formula, space group, system, expt., method, remark, result
ordered Mg0.5Zn0.5O, "Pmmn, no. 59", -, "Mg0.5Zn0.5O (alloy, P63mc): band gap = 4.5 eV (film)", HSE06, -, calculated E_gap 4.19 eV
ordered MgTe0.75Se0.25, "Amm2, no. 38", -, -, HSE06, -, calculated smallest direct gap 2.760 eV
InHCl, "Immm, no. 71", keeping the InHBr lattice, -, PBEsol, -, ⟨d_NN⟩ 2.100 Å; average nearest-neighbor distance at the 9-coordinate Cl site 3.263 Å
CaHgAsCl, "R-3m, no. 166", -, -, rVV10, -, mean atomic volume 25.6 A^3/atom
CsCl-type MgLa, -, -, volume = 31.05 Å³/atom (diffraction), PET-OMAD-S (machine-learned potential), -, mean atomic volume 30.0 A^3/atom
HfZrMoN3, P-6m2, -, -, PET-MAD-S 1.6 (machine-learned potential), -, mean atomic volume 11.1 A^3/atom
Fe2Ni3Au, "P4/mmm, no. 123", -, -, r2SCAN, doubtful: it relaxed to a cell whose proportions differ from the given one's by over 8%, heat of formation 0.00 eV atom⁻¹
ordered Hg0.5Cd0.5Te, "Pmc21, no. 26", -, -, PET-OMat-S (machine-learned potential), -, heat of formation -0.30 eV atom⁻¹
ScZr2Ga6, "P6/mmm, no. 191", -, -, HSE06, -, density of states N(E) averaged over approximately E_F ± 0.2 eV 0.285 states/eV per atom
CoPSe, Pmn21, -, -, PBEsol+DMFT, -, calculated E_gap 0.00 eV
Ti8NbVCo2, "I4/mmm, no. 139", -, -, PBEsol, -, mean atomic volume 14.9 A^3/atom
Ge3Si5, R3m, -, -, MACE-MPA-0 (machine-learned potential), -, mean atomic volume 21.4 A^3/atom
MgZnCd2Te4, "Cm, no. 8", +3% (010) biaxial strain, -, PBEsol, -, frequency of the lowest Γ-point optical mode (negative values denote imaginary frequencies) 32.86 cm^-1
ordered Ge0.25Si0.75, "P-3m1, no. 164", -, -, LDA, -, mean atomic volume 20.0 A^3/atom
Cs2GeCl5Br, "I4mm, no. 107", -, -, HSE06, -, calculated E_gap 3.24 eV
Nb2GaAl3, R-3m, -, -, HSE06, without LO-TO splitting, highest optical phonon frequency at Γ 540 cm^-1